compound	symmetry	system	method	result	observed
tetragonal Mg2Fe5GeC2	P4/mbm	-	DFT (PBE)	volume 10.7 Å³ per atom	-
NaI	Fm-3m	-0.5% biaxial strain in the (111) plane	DFT (PBEsol)	mean electron effective mass 0.26 electron masses	-
trigonal CaBe2As2	P-3m1	uniaxial strain ε = -1% along [0001]	r2SCAN meta-GGA	volume 17.6 Å³ per atom	-
cubic S (sulphur)	Pm-3m	uniaxial strain ε = +1% along [111]	AM05	density of states within about 0.2 eV of the Fermi level 0.445 states/eV per atom; mean Fermi velocity 15.12 10⁵ m/s	-
hexagonal molybdenum phosphide	-	ε_biax = -2.4% in the (0001) plane	r2SCAN meta-GGA	density of states within about 0.2 eV of the Fermi level 0.324 states/eV per atom; mean Fermi velocity 7.196 10⁵ m/s	-
orthorhombic Hf2ZrGeO8	Amm2	-	MACE-MPA-0 (machine-learned potential)	volume 11.3 Å³ per atom	-
rhombohedral TiHfCN	R3m	-	DFT (PBE)	volume 11.1 Å³ per atom	-
monoclinic ordered ZnSn0.5Ge0.5N2	Pc	external pressure of 5 GPa	DFT (PBEsol)	calculated smallest direct gap 0.857 eV	-
B-niobia	-	uniaxial strain ε = -1.6% along [010]	DFT (PBE)	mean electron effective mass 1.17 electron masses	Nb2O5 (α): electron mass 4 m_e (oxygen-deficient, n-type, Seebeck effect)
ordered W0.5Mo0.5Te2	-	freestanding sheet	DFT-LDA	lowest optical phonon at the zone centre (negative if imaginary) 75.00 cm⁻¹	-
monoclinic SnMoS4	Cm	uniaxial strain ε = +0.8% along [010]	DFT-LDA	density of states within about 0.2 eV of the Fermi level 0.316 states/eV per atom; energy relative to the unstrained cell 0.500 meV/atom; uniaxial stress, positive in tension 1.070 GPa	-
rhombohedral CoCuSi4	R-3m	ε_biax = +3% in the (0001) plane	DFT (PBE)	density of states within about 0.2 eV of the Fermi level 0.305 states/eV per atom; energy relative to the unstrained cell 18.50 meV/atom; mean in-plane stress, positive in tension 6.799 GPa	-
trigonal ordered MoS0.5SeTe0.5	P3m1	ε_biax = -0.75% in the (0001) plane	rSCAN	mean electron effective mass 0.54 electron masses	-
orthorhombic ordered PtGe0.5Si0.5	Pmc21	ε_biax = +1.5% in the (001) plane	DFT (PBE)	volume 16.4 Å³ per atom	-
orthorhombic Cr2MoO9	Cmmm	in the W2MoO9 lattice	r2SCAN meta-GGA	density of states within about 0.4 eV of the Fermi level 0.638 states/eV per atom; largest spin moment on one atom 1.271 μB	-
cinnabar-type HgSe	P3221	-	PET-OMat-S (machine-learned potential)	shear modulus (Hill average) 8.48 GPa; Young's modulus (Hill average) 20.61 GPa; elastic constant C11 20.17 GPa; elastic constant C12 4.58 GPa; elastic constant C13 7.71 GPa; elastic constant C33 32.31 GPa	HgSe (F-43m): shear modulus 14.8 GPa (isotropic average of measured elastic constants)
KYS2	R-3m	+1% uniaxial strain along [11-20]	r2SCAN meta-GGA	lattice constant c 21.90 Å; density 3.067 g/cm³; mean distance to the nearest neighbour 2.869 Å; shortest distance from K to its first shell of neighbours 3.190 Å; longest distance from K to its first shell of neighbours 3.196 Å; mean transverse strain -0.243 %	unstrained KYS2 (α-NaFeO2 type, R-3m): a = 4.022, c = 21.85 Å
trigonal VPtSSe3	P3m1	-	HSE06 hybrid DFT	largest spin moment on one atom 1.307 μB	-
trigonal ordered AlTe0.5Se0.25S0.25	P3m1	in the Ga4Te2SeS lattice	PBEsol0	calculated smallest direct gap 2.329 eV	-
tetragonal Yb2SO	P4/mmm	-	MACE-MPA-0+D3(BJ) (machine-learned potential)	formation energy -2.63 eV per atom	-
orthorhombic KYCuO3	Imm2	-	SevenNet-0 (machine-learned potential)	volume 13.9 Å³ per atom	-
Pb2ZrTiO6	Fm-3m	-	TPSS	volume 13.4 Å³ per atom	-
orthorhombic ordered Cd0.5Mg0.5S0.5Se0.5	Pmm2	-	PET-MAD-S 1.6 (machine-learned potential)	formation energy -1.18 eV per atom	-
hexagonal CoAs6Te2	P-62m	-	DFT (PBE)	volume 21.8 Å³ per atom	-